DFT results

Q: What does DFT-r2SCAN give for CaAuGa in Pnma?
A: The V/N is 21 Å3/atom.
In the lab, it shows a volume of 21.31 Å³/atom (diffraction).

Q: What does DFT-r2SCAN give for Ru2PdGa3 in No. 65?
A: The nearest-neighbour bond length d(Ru–Ga) is 2.56 Å and the nearest-neighbour bond length d(Pd–Ga) is 2.60 Å.